Computed values

Formula & Symmetry & System & Method & Remark & Result & measured \\
\hline
Pb$_3$ZnSeTe$_3$ & Amm2, #38 & - & HSE06 & - & density 7.219 g/cm³; mean distance to the nearest neighbour 2.810 Å; lattice constant a 4.462 Å; lattice constant b 12.07 Å; lattice constant c 9.808 Å; mean distance from the Zn site to its 4 nearest neighbours 2.733 Å & - \\
In2Al3N4As & R3m & - & r²SCAN & - & density 5.079 g/cm³; mean distance to the nearest neighbour 2.024 Å; lattice constant a 3.160 Å; lattice constant c 50.07 Å; mean distance from the N site to its 4 nearest neighbours 1.977 Å & - \\
TaZr$_2$C$_3$ & P4/nmm, #129 & - & PBEsol & - & density 9.153 g/cm³; mean distance to the nearest neighbour 2.244 Å; lattice constant a 3.246 Å; lattice constant c 13.76 Å; mean distance from the Zr site to its 6 nearest neighbours 2.310 Å & - \\
Ba8NiPt3 & R-3m & - & r²SCAN & - & density 5.307 g/cm³; mean distance to the nearest neighbour 3.117 Å; lattice constant a 9.138 Å; lattice constant c 22.62 Å; mean distance from Pt to its 6 nearest neighbours 3.128 Å; mean distance from Ni to its 6 nearest neighbours 3.110 Å & - \\
Rh$_3$Ir & Pm$\bar{3}$m, #221 & - & r²SCAN & - & density 15.04 g/cm³; mean distance to the nearest neighbour 2.694 Å; lattice constant a 3.810 Å; mean distance from the Ir site to its 12 nearest neighbours 2.694 Å & - \\
CsCuC$_2$ & P4/mmm, #123 & - & r²SCAN & - & density 3.242 g/cm³; mean distance to the nearest neighbour 1.943 Å; lattice constant a 4.799 Å; lattice constant c 4.904 Å; mean distance from the Cs site to its 8 nearest neighbours 3.450 Å & - \\
Mg$_6$CdZnSe$_8$ & P4/mmm, #123 & - & r²SCAN & - & density 4.799 g/cm³; mean distance to the nearest neighbour 2.700 Å; lattice constant a 5.495 Å; lattice constant c 10.95 Å; mean distance from the Se site to its 6 nearest neighbours 2.744 Å & - \\
K$_2$C$_4$N$_4$IBr & C2/m, #12 & - & PBEsol & - & density 2.176 g/cm³; mean distance to the nearest neighbour 1.612 Å; lattice constant a 19.47 Å; lattice constant b 4.461 Å; lattice constant c 7.307 Å; β of the conventional cell 110.7 ° & - \\
Sr$_2$LaFeO$_6$ & Fm$\bar{3}$m, #225 & - & HSE06 & not the ground state & density 5.512 g/cm³; mean distance to the nearest neighbour 2.101 Å; lattice constant a 8.250 Å; mean distance from the La site to its 6 nearest neighbours 2.286 Å & - \\
quaternary Heusler CrFeCoGa & F-43m & - & r²SCAN & doubtful: the cells may be in different spin or electronic states, so their differences needn't come from the stated change & density 8.376 g/cm³; mean distance to the nearest neighbour 2.479 Å; lattice constant a 5.724 Å; mean distance from the Ga site to its 8 nearest neighbours 2.479 Å & a = 5.79 Å (polycrystal, 295 K, X-ray diffraction) \\
BaZnAl3 & I4mm & - & r²SCAN & - & density 4.149 g/cm³; mean distance to the nearest neighbour 2.823 Å; lattice constant a 4.434 Å; lattice constant c 11.55 Å; mean distance from the Al site to its first shell of neighbours 2.707 Å & - \\
PtIn2 & Fm-3m & +2.25% uniaxial strain along [110] & r²SCAN & - & density 10.66 g/cm³; mean distance to the nearest neighbour 2.766 Å; shortest distance from In to its first shell of neighbours 2.766 Å; longest distance from In to its first shell of neighbours 2.795 Å; mean transverse strain -0.776 % & unstrained PtIn2 (damiaoite, Fm-3m): density 10.94 g/cm³ (given as specific gravity) \\